Computed values

## Ga4Al2P3As3 [P-4m2], +3% uniaxial strain along [100]
r2SCAN results
remark: without LO-TO splitting
highest Γ-point phonon frequency: 431 cm⁻¹

## chalcopyrite ZnSnAs2 [I-42d]
r2SCAN results
V/N: 25 A^3/atom
observed: volume = 25.04 Å³/atom (diffraction)

## NaAgF2 [#194]
PBEsol results
εs: 8

## Pb4HgS2Se3 [#160]
optB88-vdW results
computed lowest direct bandgap: 0.519 eV